Calculated properties

Be₂Mg₂Se₃Te (#160); PBEsol; V/N: 23 Å³/atom
NiPtRu₂ (#65); PET-OMat-S (machine-learned potential); V/N: 14 Å³/atom
MgFeCr4O8 (Imm2), +0.75% uniaxial strain along [100]; SevenNet-0 (machine-learned potential); V/N: 11 Å³/atom
Cs2AuBiBr6 (P4/mmm); SevenNet-l3i5 (machine-learned potential); V/N: 38 Å³/atom
Bi₂O₃ (bismuth(III) oxide) (#43), (010)-plane biaxial strain: +1%; PET-MAD-S 1.6 (machine-learned potential); V/N: 18 Å³/atom [measured: unstrained Bi2O3 (P-421c): volume = 16.88 Å³/atom (diffraction)]
Co2Ni3Si10 (I4/mmm); PBE; V/N: 13 Å³/atom
Al₂As₃Ga₃Sb₂ (#119), +0.75% uniaxial strain parallel to [110]; PBE; V/N: 26 Å³/atom
Cs3MgFe2F9 (P63/mmc); PBE+U; V/N: 17 Å³/atom
MnSb₂Zn (#129); PBEsol (remark: not the ground state); V/N: 21 Å³/atom
NbN (niobium mononitride) (#225), pressure: 1.5 GPa; PBEsol; V/N: 10 Å³/atom [measured: NbN (Fm-3m) at ambient pressure: volume = 10.57 Å³/atom (diffraction)]
HfMoN2 (P-6m2), +1.5% biaxial strain in the (0001) plane; PET-OMAD-S (machine-learned potential); V/N: 11 Å³/atom
willemite-II Si3N4 (I-43d); PET-MAD-S 1.6 (machine-learned potential); V/N: 10 Å³/atom [measured: Si3N4 (P63/m): volume = 10.39 Å³/atom (150 K, diffraction)]